DFT results

trigonal Ga3P2As (P3m1, No. 156)
functional: PET-OMAD-S (machine-learned potential)
remark: without LO-TO splitting
highest Γ-point phonon frequency: 358 1/cm

trigonal CoCuAl3 (P3m1, No. 156)
functional: DFT-r2SCAN
remark: without LO-TO splitting
highest Γ-point phonon frequency: 391 1/cm

SrWSe4 (I41/a)
functional: PET-OMAD-S (machine-learned potential)
remark: without LO-TO splitting
highest Γ-point phonon frequency: 314 1/cm

NiSn2 (P-3m1)
functional: MACE-MPA-0 (machine-learned potential)
remark: without LO-TO splitting
highest Γ-point phonon frequency: 193 1/cm

rhombohedral RbLaS2 (R-3m, No. 166)
functional: DFT-PBEsol
remark: without LO-TO splitting
highest Γ-point phonon frequency: 238 1/cm

AlB2-type TaB2 (P6/mmm, No. 191)
functional: PET-OMAD-S (machine-learned potential)
remark: without LO-TO splitting
highest Γ-point phonon frequency: 777 1/cm

cubic YPtSb (F-43m, No. 216)
functional: DFT-PBEsol
remark: without LO-TO splitting
highest Γ-point phonon frequency: 186 1/cm

tetragonal NbRhCoAl (P4mm, No. 99)
functional: DFT-PBEsol
remark: without LO-TO splitting
highest Γ-point phonon frequency: 345 1/cm

tetragonal Ti2Mo2CN (I-4m2, No. 119)
functional: MACE-MPA-0 (machine-learned potential)
remark: without LO-TO splitting
highest Γ-point phonon frequency: 715 1/cm

C15 LaRu2
functional: DFT-PBEsol
remark: without LO-TO splitting
highest Γ-point phonon frequency: 239 1/cm

orthorhombic ordered Nb0.5Ta0.5W (Cmm2, No. 35)
functional: DFT-r2SCAN
remark: without LO-TO splitting
highest Γ-point phonon frequency: 213 1/cm

rock salt InP (Fm-3m, No. 225)
functional: PET-OMAD-S (machine-learned potential)
remark: without LO-TO splitting
highest Γ-point phonon frequency: 172 1/cm
expt.: InP (zinc blende (B3), F-43m): highest zone-centre phonon 306.9 cm⁻¹ (confocal micro-Raman)

trigonal TiCuAl2 (P3m1, No. 156)
functional: DFT-r2SCAN
remark: without LO-TO splitting
highest Γ-point phonon frequency: 332 1/cm

rock salt ScSb (Fm-3m, No. 225), (110) plane strained biaxially by +1%
functional: DFT-PBEsol
remark: without LO-TO splitting
highest Γ-point phonon frequency: 222 1/cm

half-Heusler TiNiGe (F-43m), at 12 GPa
functional: DFT-PBEsol
remark: without LO-TO splitting
highest Γ-point phonon frequency: 322 1/cm

CaCuO2 (P4/mmm)
functional: DFT-PBEsol
remark: without LO-TO splitting
highest Γ-point phonon frequency: 600 1/cm
expt.: CaCuO2 (infinite-layer, P4/mmm): highest zone-centre phonon 573 cm⁻¹ (film, 300 K, infrared reflectivity)

tetragonal BaCuSF (P4/nmm, No. 129)
functional: PET-OMAD-S (machine-learned potential)
remark: without LO-TO splitting
highest Γ-point phonon frequency: 287 1/cm

L21 TiPd2Al
functional: DFT-PBEsol
remark: without LO-TO splitting
highest Γ-point phonon frequency: 273 1/cm

trigonal CoAgAl3 (P3m1, No. 156)
functional: PET-OMat-S (machine-learned potential)
remark: without LO-TO splitting
highest Γ-point phonon frequency: 345 1/cm

TaVC2 (R3m)
functional: DFT-PBEsol
remark: without LO-TO splitting
highest Γ-point phonon frequency: 670 1/cm

tetragonal YScIn2N4 (I-4m2, No. 119)
functional: MACE-MPA-0 (machine-learned potential)
remark: without LO-TO splitting
highest Γ-point phonon frequency: 493 1/cm

rhombohedral MgGeO3 (R-3c, No. 167)
functional: MACE-MPA-0+D3(BJ) (machine-learned potential)
remark: without LO-TO splitting
highest Γ-point phonon frequency: 747 1/cm
expt.: MgGeO3 (R-3): highest zone-centre phonon 722 cm⁻¹ (powder, Raman and infrared spectroscopy)

cristobalite-type BPO4 (I-4, No. 82), pressurized to 1.5 GPa
functional: DFT-PBEsol
remark: without LO-TO splitting
highest Γ-point phonon frequency: 1095 1/cm

osbornite (TiN)
functional: SevenNet-l3i5 (machine-learned potential)
remark: without LO-TO splitting
highest Γ-point phonon frequency: 486 1/cm